PBE gives B2 AlRu (#221) (ε_[111] = -1%, uniaxial) a density of electronic states g(E) within roughly 0.2 eV on either side of the Fermi level of 0.768 states/eV per atom and an avg. Fermi velocity v$_{F}$ of 5.694 10⁵ m/s. PBE gives tetragonal LaTiO$_{2}$S (#123) a density of electronic states g(E) within roughly 0.2 eV on either side of the Fermi level of 0.398 states/eV per atom. PBE gives tetragonal Sc$_{3}$V$_{3}$Tl$_{2}$C$_{2}$ (#115) a density of electronic states g(E) within roughly 0.2 eV on either side of the Fermi level of 0.557 states/eV per atom, a spin polarisation near the Fermi level of -6.58 % and a largest atomic spin magnetic moment of 1.073 μB. PBE predicts that Lu (P63/mmc) has a density of electronic states g(E) within roughly 0.2 eV on either side of the Fermi level of 1.635 states/eV per atom and an avg. Fermi velocity v$_{F}$ of 3.056 10⁵ m/s. r2SCAN gives WRuCuAl (Pmmm) (at 2.5 GPa) a density of electronic states g(E) within roughly 0.2 eV on either side of the Fermi level of 0.410 states/eV per atom and an avg. Fermi velocity v$_{F}$ of 5.565 10⁵ m/s. LDA predicts that Au2ZnSnO4 (P-3m1) has a density of electronic states g(E) within roughly 0.2 eV on either side of the Fermi level of 0.602 states/eV per atom. PBEsol gives orthorhombic AgAu$_{2}$Sn (#25) (+3.6% strain along the [010] axis, no transverse cell relaxation) a density of electronic states g(E) within roughly 0.2 eV on either side of the Fermi level of 0.298 states/eV per atom. PBE predicts that orthorhombic TaZr$_{3}$Si$_{3}$Ge (#25) has a density of electronic states g(E) within roughly 0.2 eV on either side of the Fermi level of 0.485 states/eV per atom. PBEsol predicts that rhombohedral SnSi$_{4}$CGe$_{4}$ (#160) has a density of electronic states g(E) within roughly 0.2 eV on either side of the Fermi level of 0.126 states/eV per atom. LDA predicts that cubic Li$_{2}$AuBi (#225) has a density of electronic states g(E) within roughly 0.2 eV on either side of the Fermi level of 0.295 states/eV per atom and an avg. Fermi velocity v$_{F}$ of 10.98 10⁵ m/s. WC gives rhombohedral TaNbP$_{2}$ (#166) a density of electronic states g(E) within roughly 0.2 eV on either side of the Fermi level of 0.740 states/eV per atom. PBEsol predicts that cubic K$_{2}$PbCuI$_{6}$ (#225) (remark: doubtful) has a density of electronic states g(E) within roughly 0.2 eV on either side of the Fermi level of 0.289 states/eV per atom. PBEsol gives MoCoNi (I4mm) (on the lattice of FeCoNi) a density of electronic states g(E) within roughly 0.2 eV on either side of the Fermi level of 1.047 states/eV per atom, an avg. Fermi velocity v$_{F}$ of 3.100 10⁵ m/s, a spin polarisation near the Fermi level of -16.40 % and a largest atomic spin magnetic moment of 0.301 μB. WC predicts that tetragonal SiGa (#119) has a density of electronic states g(E) within roughly 0.2 eV on either side of the Fermi level of 0.428 states/eV per atom and an avg. Fermi velocity v$_{F}$ of 11.70 10⁵ m/s. LDA gives trigonal Si$_{4}$C$_{3}$Ge (#156) a density of electronic states g(E) within roughly 0.2 eV on either side of the Fermi level of 0.216 states/eV per atom. LAK predicts that FeAl (Pm-3m) has a density of electronic states g(E) within roughly 0.2 eV on either side of the Fermi level of 1.223 states/eV per atom, a spin polarisation near the Fermi level of -82.78 % and a largest atomic spin magnetic moment of 2.688 μB. In experiments on it, the ordered moment is 0 μB (for Fe). PBE gives Fe3NiB4 (Cm) (+0.5% uniaxial strain along [100]) a density of electronic states g(E) within roughly 0.2 eV on either side of the Fermi level of 0.628 states/eV per atom, a spin polarisation near the Fermi level of -20.99 %, a largest atomic spin magnetic moment of 1.100 μB, an E$_{strain}$ of 0.169 meV per atom and a uniaxial tensile stress (negative in compression) of 1.291 GPa. LDA gives monoclinic CaZn$_{2}$PAs (#10) a density of electronic states g(E) within roughly 0.2 eV on either side of the Fermi level of 0.257 states/eV per atom. LDA predicts that hexagonal Mn$_{3}$IrAl$_{3}$Sn (#187) ((0001) in-plane biaxial strain of -0.8%) has a density of electronic states g(E) within roughly 0.2 eV on either side of the Fermi level of 0.726 states/eV per atom, a spin polarisation near the Fermi level of 20.27 % and a largest atomic spin magnetic moment of 1.749 μB. r2SCAN predicts that monoclinic Hf$_{2}$WMoN$_{4}$ (#12) (+2.4% strain along the [010] axis, no transverse cell relaxation) has a density of electronic states g(E) within roughly 0.2 eV on either side of the Fermi level of 0.261 states/eV per atom, an E$_{strain}$ of 9.309 meV per atom and a uniaxial tensile stress (negative in compression) of 11.23 GPa. RPBE gives FeTi (Pm-3m) a density of electronic states g(E) within roughly 0.2 eV on either side of the Fermi level of 0.267 states/eV per atom and an avg. Fermi velocity v$_{F}$ of 4.943 10⁵ m/s. PBE gives tetragonal GeIn$_{2}$S$_{2}$Te$_{2}$ (#119) a density of electronic states g(E) within roughly 0.2 eV on either side of the Fermi level of 0.258 states/eV per atom. PBE+D3(BJ) predicts that MgCuO2 (P4mm) has a density of electronic states g(E) within roughly 0.2 eV on either side of the Fermi level of 0.176 states/eV per atom and an avg. Fermi velocity v$_{F}$ of 6.469 10⁵ m/s. PBEsol predicts that orthorhombic WHfO$_{4}$ (#65) has a density of electronic states g(E) within roughly 0.2 eV on either side of the Fermi level of 0.754 states/eV per atom. PBE gives ZrTiN2 (P4/mmm) (-1% uniaxial strain along [001]) a density of electronic states g(E) within roughly 0.2 eV on either side of the Fermi level of 0.401 states/eV per atom and an avg. Fermi velocity v$_{F}$ of 7.570 10⁵ m/s. r2SCAN+rVV10 predicts that tetragonal Bi$_{2}$Cd (#139) has a density of electronic states g(E) within roughly 0.2 eV on either side of the Fermi level of 0.530 states/eV per atom. r2SCAN gives B2 FeCo (#221) a density of electronic states g(E) within roughly 0.2 eV on either side of the Fermi level of 0.386 states/eV per atom, a spin polarisation near the Fermi level of -28.41 % and a largest atomic spin magnetic moment of 3.046 μB. Experiment gives it an ordered moment of 2.9 μB (for Fe, ordered alloy, neutron diffraction and magnetometer). LDA predicts that monoclinic Pt$_{2}$Pd$_{2}$GeSi$_{3}$ (#6) has a density of electronic states g(E) within roughly 0.2 eV on either side of the Fermi level of 0.269 states/eV per atom. r2SCAN+rVV10 gives orthorhombic AgSbPCl (#38) (3 GPa) a density of electronic states g(E) within roughly 0.2 eV on either side of the Fermi level of 0.181 states/eV per atom. vdW-DF-cx predicts that moncheite (platinum ditelluride) has a density of electronic states g(E) within roughly 0.2 eV on either side of the Fermi level of 0.434 states/eV per atom, an avg. Fermi velocity v$_{F}$ of 5.898 10⁵ m/s, a G$_{Hill}$ of 32.59 GPa, a Young's modulus (Voigt–Reuss–Hill average) of 83.93 GPa, a C11 of 153.6 GPa and a C12 of 60.44 GPa. PBEsol gives hexagonal close-packed rhenium a density of electronic states g(E) within roughly 0.2 eV on either side of the Fermi level of 0.847 states/eV per atom, an avg. Fermi velocity v$_{F}$ of 5.542 10⁵ m/s, a direction-averaged Drude plasma frequency of 7.741 eV, a Drude plasma frequency for light polarized in the basal plane of 7.123 eV, a c-axis Drude plasma frequency of 8.849 eV and a ρ$_{0λ}$ averaged over transport directions of 5.833 10⁻¹⁶ Ω m². r2SCAN+rVV10 gives trigonal SnSeTe (#164) (lattice fixed to that of MoSeTe) a density of electronic states g(E) within roughly 0.2 eV on either side of the Fermi level of 0.555 states/eV per atom.